First-principles data

r²SCAN run on InGaTe2 (I222, no. 23), at 3 GPa finished: volume = 28 Å³ per atom
PET-MAD-S 1.6 (machine-learned potential) run on HfTa2NbN4 (Cmmm, no. 65), at 3 GPa finished: volume = 11 Å³ per atom
PBE+U run on Gd3Si2O8Br (Ima2, no. 46) finished: volume = 15 Å³ per atom
GFN1-xTB (tight binding) run on ZrSi7C8 (Pm, no. 6) finished: volume = 12 Å³ per atom
GGA-PBEsol run on perovskite LaLuO3, +2% uniaxial strain along [001] finished: volume = 14 Å³ per atom
vdW-DF2 run on PdCd3 (Pm-3m, no. 221) finished: volume = 21 Å³ per atom
PET-OMAD-S+D3(BJ) (machine-learned potential) run on In3GaTe2Se2 (P3m1), +2% biaxial strain in the (0001) plane finished: volume = 30 Å³ per atom
PBE+D3(BJ) run on MoReTe4 (P-6m2, no. 187) finished: volume = 24 Å³ per atom
GGA-PBEsol run on Ba3NiTa2O9 (P-3m1, no. 164) finished: volume = 13 Å³ per atom [experiment: volume = 13.53 Å³/atom (diffraction)]
GGA-PBE run on Ge2Si5C5 (Cm, no. 8), at 4.5 GPa finished: volume = 13 Å³ per atom
GGA-PBE run on Ca (Im-3m, no. 229) finished: volume = 42 Å³ per atom [experiment: Ca (Fm-3m): volume = 43.34 Å³/atom (diffraction)]
PBE+U run on Mg2MnO4 (Pbam, no. 55) finished: volume = 10 Å³ per atom
r²SCAN run on GeSi2C2Sn (Imm2, no. 44), -0.75% biaxial strain in the (010) plane finished: volume = 15 Å³ per atom
PET-OMAD-S (machine-learned potential) run on alpha-Si3N4, -1% uniaxial strain along [11-20] finished: volume = 10 Å³ per atom [experiment: unstrained Si3N4 (P31c): volume = 10.49 Å³/atom (diffraction)]
PET-OMat-S (machine-learned potential) run on RbKHo2S4 (C2/m) finished: volume = 27 Å³ per atom
GGA-PBEsol run on InGaNSb (R3m, no. 160) finished: volume = 22 Å³ per atom
PBE+D4 run on NaLiC2 (Imm2, no. 44), +2% biaxial strain in the (010) plane finished: volume = 16 Å³ per atom
MACE-MPA-0 (machine-learned potential) run on Ga3PSb2 (Imm2, no. 44) finished: volume = 26 Å³ per atom
GGA-PBE run on cubic Na3SbSe4, +1.2% biaxial strain in the (001) plane finished: volume = 27 Å³ per atom [experiment: unstrained Na3SbSe4 (I-43m): volume = 26.38 Å³/atom (diffraction)]
SevenNet-0 (machine-learned potential) run on YLuO3 (R32, no. 155), -2% biaxial strain in the (11-20) plane finished: volume = 14 Å³ per atom
GGA-PBEsol run on TaCoAl10 (R-3), -2.4% biaxial strain in the (0001) plane finished: volume = 15 Å³ per atom
r²SCAN run on Pd2Pt6GeSi7 (Pm, no. 6) finished: volume = 15 Å³ per atom
PET-OMat-S (machine-learned potential) run on Sc4InN5 (C2/m, no. 12), -2% uniaxial strain along [100] finished: volume = 12 Å³ per atom
GGA-PBE run on HoCoGe (Pnma) finished: volume = 17 Å³ per atom
GGA-PBE run on Ru3PtPdNi (Pmm2, no. 25), -1% biaxial strain in the (001) plane finished: volume = 14 Å³ per atom
PET-OMat-S (machine-learned potential) run on VW2CN2 (P3m1, no. 156) finished: volume = 10 Å³ per atom
rigid-ion Morse (force field) run on Ba2TiSnO6 (P4/mmm), at 3 GPa finished: volume = 13 Å³ per atom
GGA-PBEsol run on InAl2F9 (P4/mmm, no. 123), at 3 GPa finished: volume = 14 Å³ per atom
GGA-PBEsol run on CdSiN2 (R3m, no. 160) finished: volume = 12 Å³ per atom
GGA-PBEsol run on TiVN2 (Pmm2, no. 25), -1% biaxial strain in the (010) plane finished: volume = 9 Å³ per atom
MACE-MPA-0 (machine-learned potential) run on V3C2 (Pnma, no. 62) finished: volume = 10 Å³ per atom
rVV10 run on ZnSb2P2I2 (R3m, no. 160) finished: volume = 30 Å³ per atom